Calculated properties

crystal	symmetry	system	method	remark	result	experimental value
ordered Ga₀.₇₅Al₀.₂₅N	Cm	-1.2% uniaxial deformation along [001]	GGA-PBEsol	-	longest distance from N to its first shell of neighbours 1.958 Å; mean transverse strain 0.297 %	-
Mg₃Zn₄O₇	Imm2	-	GGA-PBEsol	-	hole mass (harmonic mean over directions) 1.165 m_e	-
NdFe₅Ga₇	Imm2	-	GGA-PBE	-	volume 14.9 Å³ per atom	-
ZnGeN₂	P3m1	(0001) biaxial strain, ε = +2.25%	PBE+D3(BJ)	without LO-TO splitting	highest zone-center phonon frequency 721 cm⁻¹	unstrained ZnGeN2 (Pna21): highest zone-centre phonon = 785.9 cm⁻¹ (single crystal, polarized micro-Raman)
La₂CuAl	P4/mmm	-	MACE-MPA-0 (machine-learned potential)	-	formation energy -0.25 eV per atom	-
ordered CdS₀.₅Te₀.₅	P4/mmm	-	LDA	-	calculated band gap 0.00 eV	-
ordered In₀.₆Al₀.₄As	Imm2	same cell size and shape as In₃Al₂P₅	HSEsol	-	calculated smallest direct gap 1.919 eV	-
Sc₂GeSiO₇	Cm	-	r²SCAN	-	calculated smallest direct gap 5.181 eV	-